{"compound": "NbN", "space_group": "I41md", "method": "r²SCAN+rVV10", "volume [Å^3/atom]": 10.8, "experiment": "NbN (Fm-3m): volume = 10.47 Å³/atom (diffraction)"}